Simulation summary

compound & symmetry & case & expt. & method & remark & result \\
\hline
Cr4PtPd2Ni3 & P4mm & - & - & DFT (PBEsol) & not the ground state; doubtful & largest local spin magnetic moment μ_spin 0.321 μB \\
TaCoGa2 & Cmcm & - & - & vdW-DF2 & - & DOS within ~0.2 eV of EF 0.573 states/eV per atom \\
Fe4IrNiGe2 & P-4m2 & - & - & HSE06 hybrid DFT & - & DOS within ~0.2 eV of EF 0.282 states/eV per atom; near-EF spin polarization 23.35 %; largest local spin magnetic moment μ_spin 3.177 μB \\
SrInAs & P-6m2 & - & - & HSE06 hybrid DFT & - & calculated E_gap 0.00 eV \\
BaO4 & P2/m & at the lattice parameters of SrO4 & - & DFT (PBEsol) & doubtful: a missing or small moment may come from starting with too little spin, or none & DOS within ~0.2 eV of EF 1.201 states/eV per atom \\
LiTaS3 & Pnma & - & - & rSCAN & - & calculated Eg^dir 0.834 eV \\
CFN & Imm2 & at a pressure of 1 GPa & - & mTASK & - & hole effective mass (harmonic mean over directions) 3.570 m0 \\
W4Fe & I4/m & - & - & r2SCAN meta-GGA & - & magnetic moment 0.48 μB per atom \\
In2Ga3P4As & Cm & +1% uniaxial strain along [100] & - & HSE06 hybrid DFT & - & largest Ga–ligand distance in the first coordination shell 2.459 Å; mean transverse normal strain -0.207 % \\
LaInS2 & R-3m & +1.5% biaxial strain in the (0001) plane & - & HSE06 hybrid DFT & - & calculated Eg^dir 2.632 eV; hole effective mass (harmonic mean over directions) 0.349 m0; elastic strain energy 3.007 meV per atom; mean biaxial stress (tension positive) 1.123 GPa \\
NaLi2AcP2 & P-3m1 & - & - & DFT (PBEsol) & - & average volume per atom 19.8 Å³ per atom \\
Co2RhAl & P4/mmm & - & - & MACE-MPA-0 (machine-learned potential) & without LO-TO splitting & highest phonon wavenumber at q = 0 (without LO–TO splitting) 303 1/cm \\
C8H8N2O2 & C2/c & at a pressure of 1.5 GPa & C8H8N2O2 (C2/c) at ambient pressure: volume 9.64 Å³/atom (173 K, diffraction) & HSE06+D3(BJ) & - & average volume per atom 8.4 Å³ per atom \\
wolframite indium tantalate & P2/c & - & volume 11.98 Å³/atom (diffraction) & DFT (PBEsol) & - & average volume per atom 12.1 Å³ per atom \\
CsKPb2As2 & P3m1 & - & - & MVS & - & hole effective mass (harmonic mean over directions) 0.494 m0 \\
Zr2S & P63/mmc & - & - & WC & - & DOS within ~0.2 eV of EF 0.445 states/eV per atom \\
TiTa2W5 & Pm & - & - & HSE03 & - & DOS within ~0.2 eV of EF 0.786 states/eV per atom \\
Sb2Sc2Se3Te3 & R3m & -0.5% biaxial strain in the (0001) plane & - & r²SCAN+D3(BJ) & - & average volume per atom 27.7 Å³ per atom \\
LaRhIn4Si2 & P4/mmm & - & - & r2SCAN meta-GGA & - & DOS within ~0.2 eV of EF 0.291 states/eV per atom; G_VRH 28.52 GPa; Young's modulus E in the Hill approximation 76.73 GPa; c11 108.3 GPa; c12 72.63 GPa; c13 64.09 GPa \\
ZrRhGa & P-6m2 & - & - & DFT (PBEsol) & - & K0 161 GPa \\
Ti4Nb5 & P-3m1 & - & - & DFT (PBEsol) & - & DOS within ~0.2 eV of EF 1.878 states/eV per atom \\
LiIn3P2Te2 & P-4m2 & - & - & N12 & - & average volume per atom 28.3 Å³ per atom \\
KAgHgS2 & C2/m & - & - & evGW@r²SCAN & - & calculated Eg^dir 1.174 eV \\
RbZnInCl6 & P312 & at the lattice parameters of CsZnInCl6 & - & SevenNet-0 (machine-learned potential) & - & c44 3.76 GPa; Poisson's ratio (Voigt–Reuss–Hill average) 0.330; speed of sound (longitudinal, polycrystalline) 2.810 km s⁻¹; S-wave velocity of the polycrystalline material 1.415 km s⁻¹; elastic Debye temperature θD 147.8 K \\
Pt10InPb & Pmmm & - & - & DFT (PBEsol) & - & average volume per atom 15.9 Å³ per atom \\
FeSn2C6P6 & P-31m & - & - & rVV10 & - & calculated E_gap 0.63 eV \\
MgZn3S3Te & P3m1 & +4.5% shear strain between [0001] and [1-100] & - & PBEsol0 & - & calculated E_gap 1.91 eV \\
Li4H16As3PC4O12 & P1 & - & - & PET-OMat-S+D3(BJ) (machine-learned potential) & - & average volume per atom 10.3 Å³ per atom \\
C6F8O4 & P-1 & at a pressure of 3 GPa & - & r²SCAN+D4 & - & average volume per atom 10.1 Å³ per atom \\
Li2O & Pnma & +3% biaxial strain in the (100) plane, other dimensions held & - & HSE06 hybrid DFT & - & mean nearest-neighbour (NN) spacing 1.938 Å; minimum first-shell coordination distance d_min of Li 1.932 Å; largest Li–ligand distance in the first coordination shell 2.043 Å \\
Ba2PtNiZn6 & Fm-3m & - & - & r2SCAN meta-GGA & - & average volume per atom 22.1 Å³ per atom \\
HfTaSTe3 & P3m1 & - & - & HSE06+D3(BJ) & - & DOS within ~0.2 eV of EF 0.461 states/eV per atom \\